First-principles data

crystal	space group	case	measured	functional	result
TiNbRu3Al3	Pmm2	-	-	PBEsol+SOC	electronic DOS in a window of about ±0.2 eV centered on the Fermi energy 0.730 states/eV per atom
orthorhombic Mn2 Ni4 Pd1 Pt1	Pmm2	-	-	optB88-vdW+SOC	electronic DOS in a window of about ±0.2 eV centered on the Fermi energy 0.956 states/eV per atom; maximum local spin moment 3.397 μB; largest orbital moment magnitude on any atom 0.059 μB
monoclinic Ag2 S5 Sb2 Se1	Cm	at 6 GPa	-	DFT-HSE06	electronic DOS in a window of about ±0.2 eV centered on the Fermi energy 0.369 states/eV per atom
cubic Hf3 Ir1	Pm-3n	-	-	DFT-PBEsol	ΔEf -0.46 eV per atom
rhombohedral F6 Fe1 Rb1	R-3m	at the lattice parameters of RbRuF6	-	DFT-HSE06	magnetization M 0.38 μB/atom
trigonal C1 Si6 V10	P-31m	-	-	PET-MAD-S 1.6 (machine-learned potential)	bulk elastic modulus 189 GPa
tetragonal Cl4 I2 K2 W1	I4/mmm	-	-	DFT (LDA)	ΔEf -1.34 eV per atom
TiTe3	P4/mmm	on the lattice of SnTe3	-	SCAN+rVV10	computed band gap 0.00 eV
orthorhombic Mo4 W3	Fmm2	-	-	SCAN	electronic DOS in a window of about ±0.2 eV centered on the Fermi energy 0.529 states/eV per atom
rhombohedral Al4 As4 Ga1 P1	R3m	[1-100]–[11-20] shear strain: +3.38%	-	DFT-HSE06	computed band gap 1.75 eV
monoclinic Al2 As2 Ga1 In1 Sb2	Cm	-	-	DFT-r2SCAN	atomic volume 27.3 A^3/atom
In4NP2Sb	Pmm2	-	-	PET-MAD-S 1.6 (machine-learned potential)	atomic volume 24.7 A^3/atom
trigonal K2 Li4 O6 U1	P-3m1	-	a = 6.193, c = 5.338 Å (diffraction)	DFT-HSE06	unit cell dimension a 6.038 Å; c-axis lattice parameter 5.608 Å; crystallographic density Dx 4.126 g cm⁻³; nearest-neighbor distance averaged over all atoms 2.169 Å
trigonal Al5 Co1 Ni4	P3m1	at 2 GPa	-	DFT (LDA)	magnetization M 0.09 μB/atom
trigonal Ag1 Al6 Cu3	P3m1	at the lattice parameters of CoCu3Al6	-	WC	computed band gap 0.00 eV
orthorhombic red lead	Pbam	+1% [100] uniaxial strain, lateral dimensions fixed	-	optB88-vdW	electron effective mass m* 0.60 mₑ